PBE gives zinc blende AlP a theoretical band gap of 1.61 eV. When it is measured, the band gap is 2.52 eV (zincblende, 300 K, indirect).
PBE predicts that ZrMoCN (R3m) has a lattice parameter a of 3.184 Å, a c-axis lattice parameter of 15.51 Å, a crystal density of 7.801 g/cm3 and a mean nearest-neighbour distance of 2.215 Å.
LDA predicts that Zn4SeS3 (P-43m) (at 5 GPa) has a cell volume per atom of 18.7 Å3/atom.
r²SCAN+SOC predicts that In$_4$Al$_2$Sb$_2$PN$_3$ (No. 6) (remark: doubtful: it includes the strain energy of another functional's geometry) has a formation energy from the elements of -0.26 eV per atom.
PBEsol predicts that Ge3Si (P-6m2) (+2% uniaxial strain along [0001]) has a lattice parameter a of 3.955 Å, a c-axis lattice parameter of 13.27 Å, a crystal density of 4.543 g/cm3, a mean nearest-neighbour distance of 2.429 Å, a minimum first-shell distance around Si of 2.399 Å and a maximum distance from Si to its first-shell neighbors of 2.427 Å.
r²SCAN predicts that CrFe2 (Fmmm) (+1% biaxial strain in the (001) plane) has a net magnetization of 0.00 Bohr magnetons per atom.
PBE+SOC predicts that Li$_2$F (No. 164) (lattice fixed to that of Ag$_2$F) has a density of states N(E) averaged over approximately E$_F$ ± 0.2 eV of 0.141 states/eV per atom.
PBE+D3(BJ) predicts that PtS2 (P-3m1) (-1% biaxial strain in the (0001) plane) (remark: without LO-TO splitting) has a highest phonon wavenumber at q = 0 (without LO–TO splitting) of 336 cm^-1. In experiments on PtS2 (P-3m1), the highest zone-centre phonon is 343 cm⁻¹ (film, Raman).
PBE predicts that ordered Ge$_{0.5}$Sn$_{0.5}$S$_{0.5}$Se$_{0.5}$ (No. 123) has a crystal density of 5.200 g/cm3, a mean nearest-neighbour distance of 2.867 Å, a lattice parameter a of 4.103 Å, a c-axis lattice parameter of 5.734 Å and an average Ge-site bond length (6 nearest neighbors) of 2.890 Å.
MACE-MPA-0+D3(BJ) (machine-learned potential) predicts that ZnAl2SnO6 (P-3m1) has a softest optical mode frequency at q = 0 (negative if unstable) of 61.80 cm^-1.
PBEsol gives CdGeAs$_4$P$_2$ (No. 187) (under an applied pressure of 3 GPa) a ΔV/V of -3.395 %.
MACE-MPA-0 (machine-learned potential) gives Y$_4$AlN$_5$ (No. 166) a formation energy from the elements of -1.52 eV per atom.
MACE-MPA-0 (machine-learned potential) predicts that Hf2TiO6 (Immm) (at 4 GPa) has a cell volume per atom of 10.2 Å3/atom.
PBE gives Pb$_2$HfGeN$_4$ (No. 8) (+1% strain applied along the [100] axis) a lattice parameter a of 9.861 Å, a lattice constant b of 5.991 Å, a c-axis lattice parameter of 5.457 Å, a crystal density of 8.874 g/cm3, a mean nearest-neighbour distance of 2.030 Å and a minimum first-shell distance around Hf of 2.034 Å.
PET-MAD-S 1.6 (machine-learned potential) predicts that Hf2Zr3TiN6 (Cm) (+1% biaxial strain in the (001) plane) has a cell volume per atom of 11.8 Å3/atom.
SevenNet-l3i5 (machine-learned potential) predicts that cubic Mg$_2$Sn (under an applied pressure of 8 GPa) has a cell volume per atom of 22.9 Å3/atom. Experimentally, Mg2Sn (Fm-3m) at ambient pressure has a volume of 25.73 Å³/atom (diffraction).
revPBE predicts that MoFe2Al (Fm-3m) (on the lattice of CrFe2Al) has a density of states N(E) averaged over approximately E$_F$ ± 0.2 eV of 0.840 states/eV per atom, a ⟨v$_F$⟩ of 2.030 10⁵ m/s, a spin polarisation near the Fermi level of 81.51 % and a maximum site-projected spin moment of 0.430 μB.
MACE-MPA-0 (machine-learned potential) predicts that ordered Pd$_2$Ge$_{0.75}$Si$_{0.25}$ (No. 25) (under an applied pressure of 8 GPa) has a cell volume per atom of 14.5 Å3/atom.
PBE+U predicts that MnNiF$_4$ (No. 65) has an electron band mass of 2.36 m0.
PBE+D3(BJ) gives CuSe (No. 225) a cell volume per atom of 16.3 Å3/atom. In the lab, CuSe (P63/mmc) shows a volume of 19.31 Å³/atom (diffraction).
PBEsol predicts that CdHg4S5 (R3m) (-2.4% biaxial strain in the (0001) plane, other dimensions held) has an energy difference ΔE with respect to the unstrained lattice of 13.07 meV atom⁻¹ and a mean in-plane stress σ$_∥$ (positive = tensile) of -3.616 GPa.
r²SCAN predicts that marcasite-type RuP$_2$ (No. 58) (under an applied pressure of 4 GPa) has a cell volume per atom of 14.3 Å3/atom. In experiments on RuP2 (Pnnm) at ambient pressure, the volume is 14.42 Å³/atom (diffraction).
PBEsol gives Zr$_2$Fe$_4$SnC (No. 123) (remark: without LO-TO splitting) a highest phonon wavenumber at q = 0 (without LO–TO splitting) of 298 cm^-1.
LDA predicts that Al$_2$Ga$_2$SiO$_8$ (No. 12) has an electron band mass of 0.38 m0.